Simulation summary

At the SCAN level, SiO2 (space group I41/amd) shows an electron effective mass of 0.42 m_0. As measured, SiO2 (amorphous) has an electron mass of 0.5 m_e (film, tunnelling effective mass, thermally grown thin oxide, Fowler-Nordheim tunnelling). At the PBE level, SrPbTiSnO6 (space group P4mm) (fixed BaSrTiSnO6 cell) shows a calculated band gap of 1.8 eV. According to r2SCAN, a 2D slab of MoReSe4 has a vacuum work function of 4.5 eV. At the r2SCAN level, ThRu2Ge2 (space group I4/mmm) (+0.8% uniaxial strain along [110]) shows a lowest zone-centre optic mode frequency (negative when imaginary) of 87.60 cm-1. At the PBE level, RuNiGeSi (space group P21/m) (+3% biaxial strain parallel to (010)) shows an electronic DOS in a window of about ±0.2 eV centered on the Fermi energy of 0.413 states/eV per atom, an elastic strain energy of 21.86 meV/atom and an average of the two in-plane principal stresses (tension taken as positive) of 8.328 GPa. According to LDA, PbCd2F6 (space group I4/mmm) has an electron effective mass of 0.44 m_0. At the rev-vdW-DF2 level, GaB3N2P2 (space group R3m) shows an electron effective mass of 0.51 m_0. At the PBE level, TlBiTe2 (space group R-3m) shows a volume of 36 Å³ per atom. According to r2SCAN, Cd4TeSeS2 (space group Cm) has an electron effective mass of 0.12 m_0. According to MACE-MPA-0 (machine-learned potential), Pb3SeTe2 (space group P-6m2) has a ΔEf of -0.4 eV/atom. According to PBE, full-Heusler TiFe2Sn (+1.12% shear, axes [001] and [110]) has a ⟨dNN⟩ of 2.598 Å, a shortest bond length from Fe to its first coordination sphere of 2.596 Å and a maximum distance from Fe to its first-shell neighbors of 2.630 Å. At the PET-OMAD-S (machine-learned potential) level, Cu6GaSi (space group Pmm2) shows a lowest zone-centre optic mode frequency (negative when imaginary) of 98.98 cm-1. According to PBEsol, Ag2CdSiSe4 (space group Fmm2) has a volume of 25 Å³ per atom. According to LDA, ZrGeO4 (space group I-4m2) (+1.5% biaxial strain parallel to (110)) has a volume of 12 Å³ per atom. In the lab, unstrained ZrGeO4 (I41/a) shows a volume of 10.41 Å³/atom (diffraction). According to TPSS, CSi3 (space group P3m1) (+2.4% biaxial strain parallel to (0001)) has an electronic DOS in a window of about ±0.2 eV centered on the Fermi energy of 0.097 states/eV per atom. At the PBE level, GaAs (space group P63/mmc) shows a ΔEf of 0.0 eV/atom. In the lab, GaAs (F-43m) shows a formation enthalpy of -17 kcal/mol (298 K).